{"compound": "TaNbWVS8", "space_group": "Pmm2", "method": "SevenNet-l3i5 (machine-learned potential)", "remark": "doubtful: it includes the strain energy of another functional's geometry", "alloy formation enthalpy from the Pmm2 parent compounds Ta2WVS8 and Nb2WVS8 [meV atom⁻¹]": -5.506}
{"compound": "ordered In0.75Ga0.25P", "space_group": "#25", "system": "point defect In_Ga (q = 0), 32-atom supercell", "method": "HSE06", "computed largest Eg near the Fermi energy [eV]": 1.615, "computed highest occupied to lowest unoccupied eigenvalue gap [eV]": 1.615, "lab value": "In0.75Ga0.25P (P63mc): band gap = 1.6 eV (nanostructure, 10 K, photoluminescence assigned to band-to-band emission)"}
{"compound": "Co5Pt2", "space_group": "C2/m", "method": "r2SCAN", "atomic volume [A^3/atom]": 12.3}
{"compound": "HfMoSi", "space_group": "Pnma", "method": "AM05", "remark": "doubtful: it includes the strain energy of another functional's geometry", "E_f [eV atom⁻¹]": -0.77}